Q: What does DFT-r2SCAN give for BaCaCuO3 (C2/m, monoclinic)?
A: The band gap pressure coefficient is -0.2 meV/GPa, the computed band gap volume deformation potential is 0.02 eV, the computed logarithmic volume derivative of the minimum direct bandgap is -0.07 eV, the log-log slope of magnetic moment versus volume is 0.10 and the B is 103 GPa.

Q: What does DFT-r2SCAN give for Ca2HfO6Sn (P21/c, monoclinic)?
A: The band gap pressure coefficient is 41.3 meV/GPa, the computed band gap volume deformation potential is -6.99 eV, the computed logarithmic volume derivative of the minimum direct bandgap is -6.92 eV and the B is 169 GPa.

Task: estimate the DFT-r2SCAN result for aravaipaite (Pb3AlF9·H2O) (P-1, triclinic).
Answer: band gap pressure coefficient 53.3 meV/GPa, computed band gap volume deformation potential -2.92 eV and B 54.7 GPa

Task: estimate the DFT-r2SCAN result for AlGeO3 (P-31m, trigonal).
Answer: band gap pressure coefficient 85.0 meV/GPa, computed band gap volume deformation potential -12.1 eV, computed logarithmic volume derivative of the minimum direct bandgap -12.1 eV and B 142 GPa

Task: estimate the DFT-r2SCAN result for BaO6PdRh (P312, trigonal).
Answer: band gap pressure coefficient -1.5 meV/GPa, computed band gap volume deformation potential 0.14 eV, computed logarithmic volume derivative of the minimum direct bandgap -0.09 eV, log-log slope of magnetic moment versus volume 0.18 and B 92.1 GPa

As measured, Co2O4Ti (alloy, Fd-3m) has a bulk modulus of 175 GPa (high-pressure XRD).
Task: estimate the r2SCAN+U result for inverse spinel Co2O4Ti (Imma, orthorhombic).
Answer: band gap pressure coefficient -18.3 meV/GPa, computed band gap volume deformation potential 3.20 eV, computed logarithmic volume derivative of the minimum direct bandgap 2.86 eV, log-log slope of magnetic moment versus volume 0.11 and B 174 GPa

Q: What does r2SCAN+rVV10 give for C12H12N2O3 (P-1, triclinic)?
A: The band gap pressure coefficient is -98.3 meV/GPa, the computed band gap volume deformation potential is 1.38 eV, the computed logarithmic volume derivative of the minimum direct bandgap is 1.31 eV and the B is 14.0 GPa.

Task: estimate the DFT-r2SCAN result for BeO3Rb4 (P-1, triclinic).
Answer: band gap pressure coefficient 166 meV/GPa, computed band gap volume deformation potential -5.18 eV, computed logarithmic volume derivative of the minimum direct bandgap -5.18 eV and B 31.3 GPa

Task: estimate the r2SCAN+rVV10 result for monoclinic AsSi.
Answer: band gap pressure coefficient -199 meV/GPa, computed band gap volume deformation potential 4.48 eV, computed logarithmic volume derivative of the minimum direct bandgap 4.87 eV and B 22.5 GPa

Task: estimate the DFT-r2SCAN result for Nb2O13Te4 (P-1, triclinic).
Answer: band gap pressure coefficient -53.7 meV/GPa, computed band gap volume deformation potential 2.32 eV, computed logarithmic volume derivative of the minimum direct bandgap 2.17 eV and B 43.1 GPa

Task: estimate the r2SCAN+rVV10 result for F5KN (C2/m, monoclinic).
Answer: band gap pressure coefficient -65.1 meV/GPa, computed band gap volume deformation potential 0.77 eV, computed logarithmic volume derivative of the minimum direct bandgap 0.88 eV, log-log slope of magnetic moment versus volume 0.00 and B 11.8 GPa

Task: estimate the DFT-r2SCAN result for NbNi2ScSn2 (R3m, rhombohedral).
Answer: band gap pressure coefficient 0.9 meV/GPa, computed band gap volume deformation potential -0.11 eV, computed logarithmic volume derivative of the minimum direct bandgap -0.90 eV and B 129 GPa